First-principles data

DFT (r2SCAN) predicts that a (001) slab of monoclinic Al6Ba3Si2O16 (C2) has a γ_surf of 1.1 J/m². DFT (r2SCAN) predicts that triclinic aluminum vanadate (P-1) has a theoretical density of 4.25 g/cm³, an E_hull (compound itself excluded from the hull) of 58 meV/atom and a cohesive energy (E_coh) of 6.07 eV per atom. r2SCAN+rVV10 gives rhombohedral silver niobate (R3c) an average volume per atom of 12 A^3/atom. In experiments on AgNbO3 (Pbcm), the volume is 12.15 Å³/atom (292 K, diffraction). r2SCAN, Reuss's bound at 300 K gives rhombohedral MgP2N4 (R-3) a bulk modulus in the Reuss approximation at T = 300 K from the r2SCAN meta-GGA of 194.7 GPa.